With vdW-DF-cx, we obtain for alpha-bismuth tantalate a calculated minimum direct energy gap of 3.05 eV. In experiments on BiTaO4 (P-1), the band gap is 2.77 eV (powder, UV-visible diffuse reflectance).
With DFT-PBE, we obtain for antifluorite sodium sulfide a modulus of elasticity in shear (isotropic) of 18.1 GPa, an isotropic Young's modulus of 44.7 GPa, an isotropic Poisson ratio ν of 0.235, an elastic stiffness c11 of 53.8 GPa, an elastic stiffness c12 of 15.3 GPa and an elastic stiffness c13 of 15.3 GPa. In the lab, it shows a C11 of 81.4 GPa (antifluorite) and a C12 of 33.4 GPa (antifluorite).
With OFR2, we obtain for Na2CdGe2S6 (space group Cc) a calculated band gap E$_{g}$ of 2.45 eV.
Calculations on sodium hydride (space group No. 225) with r2SCANh yield a calculated band gap E$_{g}$ of 5.02 eV.
Calculations on Heusler Co$_{2}$TiAl (space group No. 225) with optB86b-vdW yield a cell length a of 5.792 Å. When it is measured, a = 5.849 Å.
With HSEsol, we obtain for La$_{4}$FeSb$_{2}$S$_{10}$ (space group No. 57) a spin magnetic moment of Fe of 3.31 μB.
Calculations on zinc telluride with DFT (LDA) yield a bulk modulus B$_{0}$ of 55 GPa. Measurements on it find a bulk modulus of 51 GPa.
With RPBE, we obtain for K$_{4}$Si$_{23}$ clathrate a cell length a of 10.422 Å. In the lab, K4Si23 (Pm-3n) shows a = 10.3 Å (diffraction).